Within MS2, hexagonal hafnium diboride (HfB$_{2}$) (P6/mmm) (16 GPa) is found to have an electronic density of states near the Fermi level (within about 0.2 eV) of 0.086 states/eV per atom.
MgGe2O3 (P4mm) was studied in rev-vdW-DF2, where its CBM effective mass equals 0.52 mₑ.
Within DFT-PBEsol, Cd2SeSO6 (#6) is found to have an avg. NN distance at the Cd site (9 neighbors) of 2.598 Å.
In the lab, unstrained Te (crystalline tellurium, P3121) shows a highest zone-centre phonon of 142 cm⁻¹ (Raman scattering). trigonal tellurium (-3% (0001) biaxial strain) was studied in DFT (LDA) (remark: without LO-TO splitting), where its maximum zone-center phonon frequency (no LO-TO splitting) equals 122 cm⁻¹.
MoP (P-6m2) (-2.4% uniaxial strain along [0001], other dimensions held) was studied in DFT (LDA), where its avg. NN distance r$_{NN}$ equals 2.406 Å, its minimum first-shell distance around P equals 2.406 Å and its maximum first-shell bond length around phosphorus equals 2.406 Å.
monoclinic MnCr$_{3}$Se$_{4}$ (P2/m) (uniaxial strain ∥ [100]: +3.6%, transverse dimensions constant) was studied in DFT-PBE, where its net magnetization equals 0.10 Bohr magnetons per atom.
Within DFT-r2SCAN, rhombohedral Nb$_{3}$TaC$_{3}$ (R3m) (+1.5% (0001) biaxial strain) is found to have an atomic volume of 12.7 Å3/atom.
Within DFT-r2SCAN, a sheet of Hf2ZrS2Se4 is found to have an ionization energy of 6.06 eV.